Calculated properties

We ran HSE06@PBE on cadmium chloride (No. 58) and found that its calculated min. direct gap is 4.147 eV. In experiments on CdCl2 (R-3m), the band gap is 6.4 eV (single crystal, near-normal-incidence reflectance).